crystal, symmetry, system, measured, theory, remark, result
Mn3Sn, Pm-3m, -, Mn3Sn (P63/mmc): volume 15.77 Å³/atom (diffraction), TM, not the ground state, V/N 13.8 A^3/atom
BGe2Mn6, "P-62m, no. 189", "uniaxially strained by +1.5% along [11-20], zero transverse strain", -, DFT (r2SCAN), -, mean NN distance 2.390 Å; minimum first-shell coordination distance d_min of B 2.202 Å; maximum distance from B to its first-shell neighbors 2.203 Å
Ta7Pd, Pm-3, -, -, PBEsol+DMFT, -, max. long-lived d moment (PM state) 0.031 μ_B; maximum instantaneous local moment of a d shell 0.915 μ_B; quasiparticle mass enhancement 1.004
N4Nb3Ta, "P2_1/m, no. 11", at 12 GPa, -, DFT (PBEsol), "doubtful: the cells may differ in a second way, such as a distortion that only some of them made, so their differences needn't come from the stated change", V/N 10.2 A^3/atom
RbMnVF6, P312, on the lattice of KMnVF6, -, hybrid DFT (HSE06), -, maximum spin magnetic moment on a single atom 4.637 μ_B
Au2GeSe3, "Cmc2_1, no. 36", -, -, DFT (PBEsol), -, theoretical density 7.689 g/cm3; mean NN distance 2.404 Å; lattice parameter a 11.66 Å; b 8.234 Å; c lattice constant 6.327 Å; smallest separation between any gold atom and another atom 2.447 Å
C12H16NiO2S8, "P-1, no. 2", -, -, rVV10, -, lowest zone-center optical phonon frequency (negative if imaginary) 46.80 cm⁻¹
Co2Ni2RuSi10, "R3m, no. 160", uniaxially strained by -1.2% along [0001], -, DFT (r2SCAN), -, density of electronic states g(E) within roughly 0.4 eV on either side of the Fermi level 0.254 states/eV per atom; ΔE vs. the undeformed cell 1.024 meV/atom; stress along the uniaxial loading direction (positive for tension) -2.109 GPa
F3PtTl, "Pm-3m, no. 221", -, -, DFT (PBEsol), without LO-TO splitting, highest-frequency Γ mode without LO–TO splitting 427 cm⁻¹
La2Ir4Si4ON, P4/mmm, -, -, MACE-MPA-0 (machine-learned potential), -, V/N 16.2 A^3/atom
CoMnPdV, "Pmmm, no. 47", -, -, RPA@PBEsol, doubtful: it includes the strain energy of another functional's geometry, formation energy per atom -0.13 eV per atom
GeSSeSn, "P2/m, no. 10", -, -, AM05, -, V/N 23.4 A^3/atom
C6H8FNSe2, "P4_1, no. 76", -, -, r2SCAN+D3(BJ), doubtful: the cell isn't fully relaxed, V/N 10.3 A^3/atom
ClCsSe3, "R3m, no. 160", -, -, DFT (PBEsol), -, lowest zone-center optical phonon frequency (negative if imaginary) -54.56 cm⁻¹
MnFe2Ni, P4/mmm, +1.6% biaxial strain in the (001) plane, -, OFR2, doubtful, density of electronic states g(E) within roughly 0.2 eV on either side of the Fermi level 0.881 states/eV per atom; Fermi velocity averaged over the Fermi surface 3.407 10⁵ m/s; spin polarization near the Fermi level 12.71 %; maximum spin magnetic moment on a single atom 2.181 μ_B
Ag4MgPd4, "I4/mmm, no. 139", biaxially strained by -3% in the (110) plane, -, EAM (force field), -, V/N 16.1 A^3/atom